LDA gives KCu₃Se₂ (space group #164) a calculated direct band gap of 1.295 eV.
PET-OMat-S (machine-learned potential) gives In₂GaP₂Sb (space group #8) (remark: without LO-TO splitting) a top zone-centre optical mode of 327 1/cm.
HSE06+D3 predicts that S (sulfur) (space group #154) (+1.5% uniaxial deformation along [0001], cell otherwise fixed) has a calculated electronic band gap of 3.27 eV. Experimentally, unstrained S (Fddd) has a band gap of 2.5 eV.
LDA gives CuGa3As2Se2 (space group P-4m2) (at 3 GPa) (remark: without LO-TO splitting) a top zone-centre optical mode of 292 1/cm.
MS1 gives NiSe₆IBr (space group #1) a CBM effective mass of 0.88 m0.
HISS predicts that TiNiGe (space group #62) ((001) biaxial strain, ε∥ = +1.5%, ε⊥ = 0) has an energy difference ΔE with respect to the unstrained lattice of 7.180 meV/atom and an average in-plane normal stress (+ tensile, − compressive) of 5.690 GPa.
PET-MAD-S 1.6 (machine-learned potential) predicts that LiHg2BSe4 (space group I-4) (-1.5% biaxial strain in the (001) plane) has a V/N of 22.8 Å³ per atom.
LAK gives SrCo₂Ge₂ (space group #139) (at the lattice parameters of SrRu₂Ge₂) (remark: doubtful: the cell isn't fully relaxed) a magnetization M of 0.67 μ_B/atom.
PBEsol predicts that Mg₄Zn₂S₄TeSe (space group #8) has a V/N of 23.4 Å³ per atom.
r²SCAN+D3(BJ) gives As2Se3 (space group C2/m) (+3% uniaxial strain along [100]) a V/N of 24.6 Å³ per atom. As measured, unstrained As2Se3 (C2/m) has a volume of 23.13 Å³/atom (diffraction).
MS-B86bl predicts that LaScGe2 (space group Amm2) (remark: doubtful: it includes the strain energy of another functional's geometry) has an E_form of -0.79 eV/atom.
r2SCAN predicts that Ta₄GaC₂As (space group #187) has an electron-phonon resistivity at 300 K of 19.5 uOhm cm.
r2SCAN gives In₂B₂P₃As (space group #160) (remark: without LO-TO splitting) a top zone-centre optical mode of 733 1/cm.
PBEsol predicts that PtAgCu (space group #107) has a frequency of the lowest Γ-point optical mode (negative values denote imaginary frequencies) of 107.6 1/cm, a ρph(300 K) in the ab plane of 2.912 uOhm cm, a phonon contribution to the c-axis resistivity at room temperature of 3.858 uOhm cm, an electron-phonon coupling constant λ of 0.148 and an electronic mean free path ℓ at room temperature of 28.79 nm.
PBEsol predicts that Li₂SrSnSe₄ (space group #121) has an orientationally averaged electronic relative permittivity εr,∞ of 6.424, a zero-frequency electronic refractive index (directional average) of 2.534 and a double refraction (ne − no) of -0.079.
PBEsol predicts that Ba2OTe (space group P4/nmm) has an isotropic shear modulus μ (Hill approximation) of 16.76 GPa, a modulus of elasticity (Hill average) of 44.03 GPa, an elastic constant C11 of 63.41 GPa, an elastic constant C12 of 46.96 GPa and an elastic constant C13 of 14.98 GPa.